{"formula": "Mg4P2Te", "sg": "R-3m, #166", "xc": "DFT-HSE06", "computed VBM–CBM gap [eV]": 1.7}
{"formula": "KN3", "sg": "C2/m", "xc": "DFT-HSE06", "computed VBM–CBM gap [eV]": 5.5}
{"formula": "vanadium oxide (V2O5)", "sg": "C2, #5", "xc": "DFT-HSE06", "computed VBM–CBM gap [eV]": 2.4, "measured": "V2O5 (Pmmn): band gap 2.1 eV"}
{"formula": "Rb2Zn3Te4", "sg": "Ibam", "xc": "DFT-HSE06", "computed VBM–CBM gap [eV]": 2.6}
{"formula": "Cs2PbGeBr6", "sg": "P2_1/m, #11", "xc": "DD-r2SCANH with spin-orbit coupling", "computed VBM–CBM gap [eV]": 4.5}
{"formula": "thallium fluoride (TlF)", "sg": "P2_13, #198", "xc": "DFT-HSE06", "computed VBM–CBM gap [eV]": 3.8}
{"formula": "indium tin selenide (In4SnSe4)", "sg": "Pa-3, #205", "xc": "DFT-HSE06", "computed VBM–CBM gap [eV]": 1.7, "measured": "band gap 1.6 eV (powder, diffuse reflectance UV-visible spectroscopy)"}
{"formula": "NaLiZn2P2", "sg": "P63mc", "xc": "DFT-HSE06", "computed VBM–CBM gap [eV]": 1.6}
{"formula": "NaGaSe2", "sg": "I4/mcm", "xc": "HSE06+D3", "computed VBM–CBM gap [eV]": 2.6}
{"formula": "SrCaNCl", "sg": "R3m, #160", "xc": "DFT-HSE06", "computed VBM–CBM gap [eV]": 3.2}
{"formula": "Ca2PdTiO6", "sg": "P21/m", "xc": "DFT-r2SCAN", "computed VBM–CBM gap [eV]": 0.9}
{"formula": "praseodymium silver chloride (PrAgCl4)", "sg": "P3, #143", "xc": "DFT-HSE06", "remark": "4f levels left out", "computed VBM–CBM gap [eV]": 4.9}
{"formula": "cubic double perovskite Ba2CaMoO6", "xc": "DFT-HSE06", "computed VBM–CBM gap [eV]": 3.5}
{"formula": "Nb2OCl7", "sg": "Fmm2, #42", "xc": "r2SCAN+rVV10", "computed VBM–CBM gap [eV]": 1.4}
{"formula": "Ti2O3(TeO3)", "sg": "P21", "xc": "DFT-HSE06", "computed VBM–CBM gap [eV]": 3.7}
{"formula": "AlSbO4", "sg": "P21212", "xc": "DFT-HSE06", "computed VBM–CBM gap [eV]": 4.1}